Calculated properties

orthorhombic As1 Cr1 Li1 O4 (#62) | PBE+U | cell volume per atom 11.6 Å³/atom
trigonal Bi2 Ge1 Sb2 Te7 (#156) | rev-vdW-DF2 | cell volume per atom 32.5 Å³/atom
tetragonal Bi1 La2 O6 Ti1 (#123) | DFT (PBEsol) | cell volume per atom 14.5 Å³/atom
orthorhombic O8 Ti3 Zr1 (#21) | r2SCAN meta-GGA | cell volume per atom 12.2 Å³/atom
tetragonal B2 Ir3 Pt3 Ti2 (#99) | DFT (PBE) | cell volume per atom 14.7 Å³/atom
tetragonal Fe1 Nb1 O6 Pb2 (#123), biaxial ε_∥ = +0.8%, (001) plane | r2SCAN meta-GGA | cell volume per atom 13.0 Å³/atom
HfO2 (P42/nmc) | r2SCAN meta-GGA | cell volume per atom 11.1 Å³/atom; vs measured: HfO2 (P21/c): volume = 11.53 Å³/atom (diffraction)
LaCo2As2 (I4/mmm), +1.5% biaxial strain in the (001) plane | DFT (PBEsol) | cell volume per atom 16.8 Å³/atom; vs measured: unstrained LaCo2As2 (I4/mmm): volume = 17.21 Å³/atom (298 K, diffraction)